Simulation summary

Stillinger-Weber (force field) gives Zn3Cd3STe5 (space group Cm, No. 8) a shear modulus (Hill average) of 22.45 GPa and a Young's modulus (Hill average) of 58.91 GPa.
PBEsol gives NiPtSi2 (space group Pmn2_1, No. 31) (uniaxially strained by +2% along [100]) a density of states within about 0.2 eV of the Fermi level of 0.268 states/eV per atom, an energy relative to the unstrained cell of 2.039 meV/atom and a uniaxial stress, positive in tension of 2.551 GPa.
PBEsol gives a sheet of Ga2TeSe (+2% uniaxial strain in its plane, at right angles to a shortest lattice vector) an energy relative to the unstrained cell of 2.360 meV/atom and a uniaxial stress, positive in tension of 1.220 N/m.
PBEsol predicts that MnCrSeTe (space group P3m1, No. 156) (remark: doubtful: the run may have ended in a false, metastable or unconverged electronic or spin state) has a volume of 16.3 Å³/atom.
PBEsol gives Ti2W2C3Si (space group P-3m1, No. 164) ([11-20], [1-100] shear strain component = +2.4%) a density of states within about 0.4 eV of the Fermi level of 0.401 states/eV per atom, an energy relative to the unstrained cell of 2.710 meV/atom and a shear stress of 3.167 GPa.
MACE-MPA-0 (machine-learned potential) predicts that ordered AlP0.5As0.25Sb0.25 (space group P-42m, No. 111) (-3.6% axial strain along [110] at fixed cross-section) has a lowest optical phonon at the zone centre (negative if imaginary) of 83.00 cm⁻¹.
PBEsol gives kesterite-type SnZnCu2S4 (uniaxially strained by -2.25% along [001]) a volume of 19.3 Å³/atom. Measurements on unstrained SnZnCu2S4 (I-4) find a volume of 20.02 Å³/atom (293 K, diffraction).
HSE06 gives ZrCl4 (space group P2/c) (+1.2% shear strain between [001] and [010]) a calculated smallest direct gap of 4.877 eV.
PBE gives NbTaN (space group P3m1, No. 156) (remark: without LO-TO splitting) a top optical phonon of 534 cm-1.
MACE-MPA-0 (machine-learned potential) gives Co3V13 (space group P4/mmm, No. 123) a shear modulus (Hill average) of 63.01 GPa, a Young's modulus (Hill average) of 171.4 GPa, an elastic constant C11 of 293.8 GPa, an elastic constant C12 of 158.9 GPa, an elastic constant C13 of 162.3 GPa and an elastic constant C33 of 282.0 GPa.
r2SCAN predicts that PtCoFe6 (space group P4/mmm, No. 123) has a density of states within about 0.2 eV of the Fermi level of 0.410 states/eV per atom, a spin polarisation near the Fermi level of -36.99 % and a largest spin moment on one atom of 2.940 μB.
PBEsol predicts that MoNbSSe3 (space group P3m1, No. 156) has a density of states within about 0.2 eV of the Fermi level of 0.481 states/eV per atom.
PBEsol gives AlH3 (space group Pnnm, No. 58) (uniaxially strained by -1% along [100]) a lowest optical phonon at the zone centre (negative if imaginary) of 112.2 cm⁻¹ and a mean electronic relative permittivity of 4.248.
PBE+U gives V4Ba5LiO15 (space group P1, No. 1) a volume of 13.7 Å³/atom.
SevenNet-0 (machine-learned potential) gives ThGeO4 (space group I41/amd) (-3% uniaxial strain along [100], other dimensions held) an energy relative to the unstrained cell of 11.72 meV/atom and a uniaxial stress, positive in tension of -8.828 GPa.
AM05 predicts that Pb2HfTiO6 (space group P4mm) (+1.5% biaxial strain in the (100) plane, other dimensions held) has a mean electron mass of 0.49 m_e.
LDA predicts that SnTiSe4 (space group P3m1, No. 156) (uniaxially strained by +2.25% along [0001]) (remark: without LO-TO splitting) has a top optical phonon of 274 cm-1.
PET-OMat-S (machine-learned potential) gives Pd4Ir2Ge2Si (space group Pm, No. 6) a bulk modulus of 160 GPa.
WC gives In2S (space group Pn-3m, No. 224) a volume of 43.3 Å³/atom.
PBE0@PBE gives CdP2 (space group I4122) (+3% shear strain between [110] and [001]) a calculated smallest direct gap of 2.713 eV. Experimentally, unstrained CdP2 (P43212) has a band gap of 2.02 eV (single crystal, 293 K).
GFN1-xTB (tight binding) predicts that Ti5Hf2N7 (space group Immm, No. 71) (biaxially strained by -3.6% in the (001) plane) has an energy relative to the unstrained cell of 30.19 meV/atom and a mean in-plane stress, positive in tension of -15.77 GPa.
PBEsol predicts that In2Te5 (space group I4/m) (remark: doubtful) has a mean electronic relative permittivity of 16.29 and a long-wavelength refractive index (mean over directions) of 4.036.
rev-vdW-DF2 predicts that 2H-WSe2 (biaxially strained by +2% in the (0001) plane) has a volume of 21.6 Å³/atom. Experimentally, unstrained WSe2 (P63/mmc) has a volume of 20.15 Å³/atom (diffraction).
rVV10 predicts that SnSi2O6 (space group C2, No. 5) has a calculated band gap of 2.91 eV.